{"formula": "CdGePAs", "sg": "R3m, No. 160", "xc": "GGA-PBE", "mean density of states in a window of roughly ±0.2 eV centred on EF [states/eV per atom]": 0.185}
{"formula": "AlCu", "sg": "R-3m", "case": "(10-10) surface, 6.4 Å film", "xc": "GGA-PBEsol", "work function [eV]": 4.4}
{"formula": "silica(100) surface", "sg": "Pna2_1, No. 33", "case": "5.1 Å film", "measured": "SiO2 (amorphous): electron affinity 0.9 eV (300 K, approximate)", "xc": "DFT-LDA", "electron affinity (EA) [eV]": 3.2}
{"formula": "Ta2NbSi6", "sg": "C222", "xc": "WC", "mean density of states in a window of roughly ±0.4 eV centred on EF [states/eV per atom]": 0.313}
{"formula": "calcium carbide-I(110) surface", "sg": "I4/mmm, No. 139", "case": "8.1 Å film", "xc": "HSE06@PBE", "calculated minimum direct energy gap [eV]": 3.342}
{"formula": "Ag3Sn(100) surface", "sg": "Pmmn, No. 59", "case": "4.7 Å film", "xc": "DFT-LDA", "average nearest-neighbor distance [angstrom]": 2.873, "distance between the top and bottom atomic planes of the slab [angstrom]": 2.483, "minimum interatomic distance [angstrom]": 2.862}
{"formula": "GeCrTe3", "sg": "R-3, No. 148", "case": "two-dimensional structure, 1 layer", "xc": "PBE+rVV10L+U", "net magnetic moment μ [μB per atom]": 0.6}
{"formula": "PbGe", "sg": "F-43m", "case": "neutral Pb vacancy, 32-atom cell", "xc": "GGA-PBE", "mean density of states in a window of roughly ±0.4 eV centred on EF [states/eV per atom]": 0.329}
{"formula": "FeSi-type osmium monosilicide(001) surface", "case": "4.8 Å film", "xc": "GGA-PBE", "γ_surf [J/m²]": 2.4}
{"formula": "ordered Na0.75Li0.25F", "sg": "Pm-3m, No. 221", "xc": "GGA-PBEsol", "ρ [g/cc]": 2.740, "average nearest-neighbor distance [angstrom]": 2.258, "mean Li–neighbor distance (6 nearest neighbors) [angstrom]": 2.258, "mean Na–neighbor distance (6 nearest neighbors) [angstrom]": 2.258}
{"formula": "indium monotelluride(101) surface", "sg": "I4/mcm, No. 140", "case": "5.4 Å film", "xc": "r²SCAN", "ionisation energy [eV]": 4.8}
{"formula": "ordered In0.5Al0.5P0.5As0.5(11-20) surface", "sg": "R3m, No. 160", "case": "8.1 Å film", "xc": "r2SCAN+rVV10", "calculated E_gap [eV]": 1.6}
{"formula": "Li2NaHg", "sg": "Fm-3m, No. 225", "xc": "GGA-PBEsol", "atomic volume [Å^3/atom]": 20}
{"formula": "MnCoAs(100) surface", "sg": "Pmm2, No. 25", "case": "8.8 Å film", "xc": "GGA-PBEsol", "average nearest-neighbor distance [angstrom]": 2.341, "distance between the top and bottom atomic planes of the slab [angstrom]": 7.415, "minimum interatomic distance [angstrom]": 2.252}
{"formula": "InGaAlSb3(11-20) surface", "sg": "P3m1, No. 156", "case": "6.6 Å film", "xc": "PBE+D3(BJ)", "γ_surf [J/m²]": 0.6}
{"formula": "Janus SnSSe", "sg": "P3m1", "case": "sheet, 3 layers", "xc": "r2SCAN+rVV10", "remark": "doubtful", "electron affinity (EA) [eV]": 5.8}
{"formula": "Zr4CN3", "sg": "Pm-3m", "xc": "r²SCAN", "remark": "doubtful", "mean density of states in a window of roughly ±0.4 eV centred on EF [states/eV per atom]": 0.278}
{"formula": "4H-germanium", "measured": "a = 3.99, c = 13.107 Å (4-layer polytype, powder X-ray diffraction refinement); Ge (cubic, Fd-3m): density 5.323 g/cm³ (298 K)", "xc": "GGA-PBEsol", "cell parameter a [angstrom]": 4.008, "lattice parameter c [angstrom]": 13.13, "ρ [g/cc]": 5.284, "average nearest-neighbor distance [angstrom]": 2.452, "minimum pair distance r_min (H atoms omitted) [angstrom]": 2.448}
{"formula": "ordered Hf0.5Zr0.5O2(001) surface", "sg": "P-42_1m, No. 113", "case": "19.3 Å film", "xc": "GGA-PBE", "electron affinity (EA) [eV]": 2.0}
{"formula": "ordered Mg0.5Cd0.5", "sg": "P3m1, No. 156", "xc": "GGA-PBE", "cell parameter a [angstrom]": 3.224, "lattice parameter c [angstrom]": 14.86}
{"formula": "TiFeB2", "sg": "Pmn21", "xc": "r²SCAN", "remark": "not the ground state", "mean density of states in a window of roughly ±0.4 eV centred on EF [states/eV per atom]": 0.358, "spin polarization ratio near the Fermi energy [%]": 12.15, "highest spin moment of any atom [Bohr magnetons]": 2.103}
{"formula": "monoclinic lithium metaborate(010) surface", "case": "8.7 Å film", "xc": "PET-OMat-S (machine-learned potential)", "γ_surf [J/m²]": 0.6}
{"formula": "A-type lutetium oxide(0001) surface", "case": "17.3 Å film", "measured": "Lu2O3 (Ia-3): electron affinity 2 eV", "xc": "PBE+D3(BJ)", "electron affinity (EA) [eV]": 2.7}
{"formula": "InAlGa2O6", "sg": "R3", "xc": "GGA-PBE", "atomic volume [Å^3/atom]": 11}
{"formula": "Sr4CuCoN4", "sg": "C2/m, No. 12", "xc": "r²SCAN", "remark": "doubtful", "heat of formation [eV per atom]": -0.6}
{"formula": "InGa2Se3", "case": "sheet", "xc": "GGA-PBEsol", "electron affinity (EA) [eV]": 3.8}
{"formula": "hexagonal lanthanum oxide", "sg": "P-3m1, No. 164", "case": "Li_i^× center, under +1% of biaxial strain in the (0001) plane, 30-atom cell", "xc": "HSE", "calculated HOMO-LUMO gap [eV]": 0.182, "highest spin moment of any atom [Bohr magnetons]": 0.099}
{"formula": "PtCu(11-20) surface", "sg": "P-6m2, No. 187", "case": "4.1 Å film", "xc": "PW91", "mean density of states in a window of roughly ±0.2 eV centred on EF [states/eV per atom]": 1.160}
{"formula": "PdNiSi2(010) surface", "sg": "Pmn2_1, No. 31", "case": "5.4 Å film", "xc": "r²SCAN", "work function [eV]": 5.0}
{"formula": "MnP-type nickel monosilicide(001) surface", "sg": "Pnma, No. 62", "case": "5.6 Å film", "xc": "GGA-PBE", "average nearest-neighbor distance [angstrom]": 2.255, "distance between the top and bottom atomic planes of the slab [angstrom]": 4.170, "minimum interatomic distance [angstrom]": 2.239}
{"formula": "WVSe2Te2", "sg": "P-6m2, No. 187", "case": "Se_i^× center, 24-atom cell", "xc": "optB88-vdW", "mean density of states in a window of roughly ±0.4 eV centred on EF [states/eV per atom]": 0.417, "spin polarization ratio near the Fermi energy [%]": -8.94, "net spin magnetisation per cell [Bohr magnetons]": 1.079, "highest spin moment of any atom [Bohr magnetons]": 0.506}
{"formula": "HfTiGe2Si2", "sg": "C2", "case": "(100) surface, 6.5 Å film", "xc": "GGA-PBEsol", "work function [eV]": 4.2}